With SevenNet-0 (machine-learned potential), we obtain for trigonal Ni₃Si₅Bi [P3m1, No. 156] (remark: without LO-TO splitting) a highest-frequency Γ mode without LO–TO splitting of 352 cm-1.

With GGA-PBE, we obtain for InGaPAs [Pmm2] (-1.2% uniaxial strain along [010]) (remark: without LO-TO splitting) a highest-frequency Γ mode without LO–TO splitting of 309 cm-1.

Calculations on monoclinic Sr₂ZrRuO₆ [C2/m, No. 12] with SevenNet-0 (machine-learned potential) (remark: without LO-TO splitting) yield a highest-frequency Γ mode without LO–TO splitting of 743 cm-1.

Calculations on trigonal SnSi₅C₆ [P3m1, No. 156] with PET-OMat-S (machine-learned potential) (remark: without LO-TO splitting) yield a highest-frequency Γ mode without LO–TO splitting of 913 cm-1.

With PBE+D3(BJ), we obtain for trigonal Zn₂NCl [P3m1, No. 156] (under biaxial strain of +3% in the (0001) plane, other dimensions fixed) (remark: without LO-TO splitting) a highest-frequency Γ mode without LO–TO splitting of 585 cm-1.

With PET-OMAD-S (machine-learned potential), we obtain for rhombohedral ordered ZnS₀.₂Se₀.₄Te₀.₄ [R3m, No. 160] (remark: without LO-TO splitting) a highest-frequency Γ mode without LO–TO splitting of 306 cm-1.

When NiSi (Pnma) is measured, the highest zone-centre phonon is 398 cm⁻¹ (film, Raman scattering at room temperature). Calculations on orthorhombic nickel monosilicide (NiSi) [Pmmn, No. 59] with DFT-LDA (remark: without LO-TO splitting) yield a highest-frequency Γ mode without LO–TO splitting of 430 cm-1.

In experiments on GaSb (F-43m), the highest zone-centre phonon is 226 cm⁻¹ (by Raman scattering, on a bulk sample). Calculations on wurtzite gallium antimonide ((101̄0) biaxial strain, ε = -2%) with GGA-PBEsol (remark: without LO-TO splitting) yield a highest-frequency Γ mode without LO–TO splitting of 231 cm-1.

With GGA-PBEsol, we obtain for hcp Ag [P63/mmc] (remark: without LO-TO splitting) a highest-frequency Γ mode without LO–TO splitting of 174 cm-1.

With MACE-MPA-0 (machine-learned potential), we obtain for trigonal InGa₂As₂Sb [P3m1, No. 156] (remark: without LO-TO splitting) a highest-frequency Γ mode without LO–TO splitting of 230 cm-1.

With GGA-PBE, we obtain for hcp iron [P6₃/mmc, No. 194] (remark: doubtful; without LO-TO splitting) a highest-frequency Γ mode without LO–TO splitting of 324 cm-1.

Calculations on BaB6 [Pm-3m] (-3.6% biaxial strain in the (110) plane) with GGA-PBE (remark: without LO-TO splitting) yield a highest-frequency Γ mode without LO–TO splitting of 1210 cm-1.

With PET-OMAD-S (machine-learned potential), we obtain for rhombohedral B₅AsSb₄ [R3m, No. 160] (remark: without LO-TO splitting) a highest-frequency Γ mode without LO–TO splitting of 648 cm-1.

Calculations on rhombohedral Hf₃Ti₄N₇ [R3̄m, No. 166] with PET-MAD-S 1.6 (machine-learned potential) (remark: without LO-TO splitting) yield a highest-frequency Γ mode without LO–TO splitting of 560 cm-1.

With PBE+D3(BJ), we obtain for tetragonal In₃P₂As [I4̄m2, No. 119] (remark: without LO-TO splitting) a highest-frequency Γ mode without LO–TO splitting of 319 cm-1.

Calculations on trigonal ScYAlN₃ [P3m1, No. 156] with GGA-PBEsol (remark: without LO-TO splitting) yield a highest-frequency Γ mode without LO–TO splitting of 659 cm-1.

With GGA-PBEsol, we obtain for orthorhombic FeSeS [Pmn2₁, No. 31] ((100) biaxial strain, ε = -2.4%) (remark: without LO-TO splitting) a highest-frequency Γ mode without LO–TO splitting of 450 cm-1.

Calculations on tetragonal BaPbHf₂O₆ [P4/mmm, No. 123] with GGA-PBE (remark: without LO-TO splitting) yield a highest-frequency Γ mode without LO–TO splitting of 730 cm-1.

With r²SCAN, we obtain for rhombohedral ordered PbTe₀.₅S₀.₅ [R3̄m, No. 166] ((0001) biaxial strain, ε = +1.5%) (remark: without LO-TO splitting) a highest-frequency Γ mode without LO–TO splitting of 163 cm-1.

Calculations on Sc2GaAlO6 [R3] with MACE-MPA-0 (machine-learned potential) (remark: without LO-TO splitting) yield a highest-frequency Γ mode without LO–TO splitting of 655 cm-1.

Calculations on tetragonal ordered Mg₀.₅Zn₀.₅Te [P4̄m2, No. 115] with DFT-LDA (remark: without LO-TO splitting) yield a highest-frequency Γ mode without LO–TO splitting of 283 cm-1.

Measurements on RbBr (Fm-3m) find a highest zone-centre phonon of 88 cm⁻¹ (film, far-infrared transmission). Calculations on CsCl-type rubidium bromide [Pm3̄m, No. 221] (+2.25% uniaxial deformation along [110]) with r²SCAN (remark: without LO-TO splitting) yield a highest-frequency Γ mode without LO–TO splitting of 85 cm-1.

In the lab, Zr0.5Ti0.5O2 (zirconium titanate, Zr/Ti disordered, Pbcn) at ambient pressure shows a highest zone-centre phonon of 790 cm⁻¹ (powder, Raman spectroscopy). With rigid-ion Morse (force field), we obtain for tetragonal ordered Zr₀.₅Ti₀.₅O₂ [P4̄m2, No. 115] (10 GPa) (remark: without LO-TO splitting) a highest-frequency Γ mode without LO–TO splitting of 916 cm-1.

Calculations on orthorhombic ordered Mg₀.₂Cd₀.₂Hg₀.₆S [Imm2, No. 44] with r²SCAN (remark: without LO-TO splitting) yield a highest-frequency Γ mode without LO–TO splitting of 347 cm-1.

Calculations on tetragonal CdTeMoO₆ [P4̄2₁m, No. 113] ((001) biaxial strain, ε = -1.2%) with PBE+D3(BJ) (remark: without LO-TO splitting) yield a highest-frequency Γ mode without LO–TO splitting of 929 cm-1.

Calculations on trigonal ordered Mg₀.₂₅Zn₀.₇₅S₀.₅Se₀.₅ [P3m1, No. 156] (-2.25% [0001] uniaxial strain, lateral dimensions fixed) with MACE-MPA-0 (machine-learned potential) (remark: without LO-TO splitting) yield a highest-frequency Γ mode without LO–TO splitting of 359 cm-1.

Calculations on tetragonal KNa₂AgO₂ [I4mm, No. 107] with GGA-PBEsol (remark: without LO-TO splitting) yield a highest-frequency Γ mode without LO–TO splitting of 533 cm-1.

With PET-OMat-S (machine-learned potential), we obtain for HfPdAl [F-43m] (remark: without LO-TO splitting) a highest-frequency Γ mode without LO–TO splitting of 225 cm-1.

With MACE-MPA-0 (machine-learned potential), we obtain for orthorhombic InSbPAs [Pmm2, No. 25] (remark: without LO-TO splitting) a highest-frequency Γ mode without LO–TO splitting of 158 cm-1.

With GGA-PBEsol, we obtain for tetragonal Sr₂TiPbO₆ [P4/mmm, No. 123] (remark: without LO-TO splitting) a highest-frequency Γ mode without LO–TO splitting of 769 cm-1.

Calculations on hexagonal ordered Hg₀.₅Zn₀.₅S [P6₃mc, No. 186] with GGA-PBE (remark: without LO-TO splitting) yield a highest-frequency Γ mode without LO–TO splitting of 314 cm-1.

Measurements on SiC (3-layer polytype, F-43m) find a highest zone-centre phonon of 795 cm⁻¹ (Raman). Calculations on rock-salt SiC [Fm-3m] with GFN1-xTB (tight binding) (remark: without LO-TO splitting) yield a highest-frequency Γ mode without LO–TO splitting of 300 cm-1.